Calculated properties

With PET-OMAD-S (machine-learned potential), we obtain for Al2Ru4WTi (P4/mmm, no. 123) a B0 of 233 GPa.
Calculations on AuNa5O2Te (P4/mmm, no. 123) with PET-OMAD-S (machine-learned potential) yield a volume per atom of 21 Å^3/atom.
Calculations on C2HgN2S2 (C2/m, no. 12) (at 2 GPa) with DFT (LDA) (remark: without LO-TO splitting) yield a maximum zone-center phonon frequency (no LO-TO splitting) of 2102 cm⁻¹. In the lab, C2HgN2S2 (C2/m) at ambient pressure shows a highest zone-centre phonon of 2112 cm⁻¹ (Raman spectroscopy).
Calculations on PbSrP (P4/nmm, no. 129) with DFT (PBEsol) yield a B0 of 42 GPa.
Calculations on Cu2MgSbS4 (I-42m, no. 121) with DFT (LDA) yield a DOS within ~0.2 eV of EF of 0.399 states/eV per atom.
With TASK, we obtain for Zn2KRbSb2 (P-3m1, no. 164) an electron effective mass m* of 0.10 mₑ.
With DFT (PBEsol), we obtain for GaInSc2O6 (P-3m1, no. 164) a static εr of 27.
With DFT (LDA), we obtain for SnGe4Si (P3m1) (remark: doubtful: it includes the strain energy of another functional's geometry) a formation energy of 0.1 eV per atom.
Calculations on HfRb2Br4I2 (C2/m, no. 12) (+2.4% uniaxial strain along [010], other dimensions held) with DFT (PBEsol) yield a lowest Γ-point phonon frequency excluding acoustic modes (imaginary reported as negative) of 16.64 cm⁻¹, an orientationally averaged electronic relative permittivity εr,∞ of 3.653 and a directionally averaged long-wavelength refractive index of 1.911.
With DFT (PBEsol), we obtain for NiK2Sr2O2S2 (I4/mmm, no. 139) a formation energy of -1.4 eV per atom.
Calculations on Hf2TaSe4Te2 (P3m1) with r2SCAN+D3(BJ) yield a volume per atom of 26 Å^3/atom.
With HSE06+D3, we obtain for SrSeS (Cmcm, no. 63) a theoretical direct gap Eg,dir of 1.956 eV.
With PET-OMat-S (machine-learned potential), we obtain for B3 BeS (+3% biaxial strain in the (001) plane) a strain energy per atom of 13.01 meV atom⁻¹ and a mean in-plane stress σ∥ (positive = tensile) of 4.694 GPa.
Calculations on CoRu2Mo (P4/mmm, no. 123) (on the lattice of TaRu2Co) with DFT (PBEsol) yield an orientationally averaged ρλ figure of merit of 7.067 10⁻¹⁶ Ω m², a product of resistivity and electron mean free path in the ab plane of 6.693 10⁻¹⁶ Ω m² and a product of resistivity and electron mean free path along the c direction of 7.955 10⁻¹⁶ Ω m².
With r2SCAN50, we obtain for ScLaNa2SeS3 (Pm, no. 6) (+2% biaxial strain in the (010) plane, other dimensions held) a theoretical direct gap Eg,dir of 5.386 eV, a strain energy per atom of 6.307 meV atom⁻¹ and a mean in-plane stress σ∥ (positive = tensile) of 2.066 GPa.
With MS0, we obtain for Mo6As5P (P-62m, no. 189) a volume per atom of 16 Å^3/atom.
With DFT (PBEsol), we obtain for Cr7Ge (Pm-3) (remark: without LO-TO splitting) a maximum zone-center phonon frequency (no LO-TO splitting) of 325 cm⁻¹.
Calculations on Ti4Al3 (P6/mmm) (+4.5% shear strain between [1-100] and [0001]) with DFT (r2SCAN) (remark: without LO-TO splitting) yield a maximum zone-center phonon frequency (no LO-TO splitting) of 502 cm⁻¹.
Calculations on Ta2Ge (I4/mmm, no. 139) with DFT (r2SCAN) yield a DOS within ~0.2 eV of EF of 0.417 states/eV per atom and an average electron speed at the Fermi level of 5.777 10⁵ m/s.
With DFT (LDA), we obtain for SnAl3Ta2 (Fmmm, no. 69) (remark: doubtful: it includes the strain energy of another functional's geometry) a TaSn2–TaAl2 mixing energy (I4/mcm endmembers as reference) of -16.48 meV atom⁻¹.
Calculations on Hg3S2Se (P63mc, no. 186) with DFT (PBEsol) yield a second-order elastic constant C44 of 12.53 GPa, a ν_VRH of 0.379, a polycrystalline longitudinal sound velocity of 3.129 km/s, a transverse acoustic velocity vT in polycrystalline form of 1.382 km/s and a Debye temperature ΘD from the average sound velocity of 155.7 K.
With SCAN, we obtain for Zn4HgCdSe2Te4 (P2, no. 3) (remark: doubtful: it includes the strain energy of another functional's geometry) a CdZn2SeTe2–HgZn2SeTe2 mixing energy (P2 endmembers as reference) of 0.080 meV atom⁻¹.
With PET-OMAD-S+D3(BJ) (machine-learned potential), we obtain for BiSbS3 (Pmn21) (remark: without LO-TO splitting) a maximum zone-center phonon frequency (no LO-TO splitting) of 306 cm⁻¹.
Calculations on Sr2AuAs (R-3m) with PET-OMat-S (machine-learned potential) yield a lowest Γ-point phonon frequency excluding acoustic modes (imaginary reported as negative) of 54.47 cm⁻¹.